First-principles data

Q: What does r²SCAN give for hexagonal Ba3Te2O9 (P63/mmc)?
A: The cell volume per atom is 15 Å³ per atom.
In experiments on it, the volume is 15.19 Å³/atom (diffraction).

Task: estimate the r²SCAN with HSE06 band edges result for an interstitial H atom in takedaite (tricalcium borate) (in the growth that favours it most).
Answer: energy of formation for net charge +1 with the electron chemical potential at the VBM -1.36 eV and energy of formation for net charge -1 with the electron chemical potential at the VBM 5.85 eV

Task: estimate the HSE06 result for the (210) surface of RbBa2(N3)5 (P2/c) (ending in 3 N over 2 N, 3 N and RbBa2N3, from the bulk band edges).
Answer: electron affinity χ 1.4 eV

Q: What does r²SCAN+rVV10 with HSE06 band edges give for an interstitial H atom in trigonal Nb3TeI7 (P3m1) (in equilibrium with the phases into which the crystal would decompose)?
A: The defect formation enthalpy with the Fermi energy at midgap is 1.32 eV.

Task: estimate the HSE06 result for the (110) monoclinic N2H7GaF4 surface (C2/m) (top layer H, then H and NH2, from the bulk band edges).
Answer: ionization potential (IP) 8.1 eV

Task: estimate the r²SCAN+rVV10 with HSE06 band edges result for a substitutional Sb impurity at the Sn site in rhombohedral stannic sulfide (R-3m) (site 3a at 0 0 0).
Answer: ε(0/+1) − Ev 1.44 eV, Ec − ε(0/+1) 0.83 eV, ε(-1/0) − Ev 1.88 eV and Ec − ε(-1/0) 0.39 eV

Q: What does r²SCAN give for the (210) surface plane of cubic Mg6HfS8 (magnesium hafnium sulfide) (Fm-3m) (top layer Mg2S2 (out of Mg2HfS4), then Mg4S4, from the bulk band edges)?
A: The ionization potential (IP) is 6.0 eV.

Q: What does HSE06 give for a complex of a substitutional Ga impurity at the Ti site and a substitutional Mg impurity at the Ti site in rutile (titanium(IV) oxide) (remark: sensitive to the host's soft mode)?
A: The association energy (energy cost of separating the pair) for EF = Ev + Eg/2 is 0.07 eV and the association energy (energy cost of separating the pair) for Fermi level at the host's own trapped electron's level is 0.07 eV.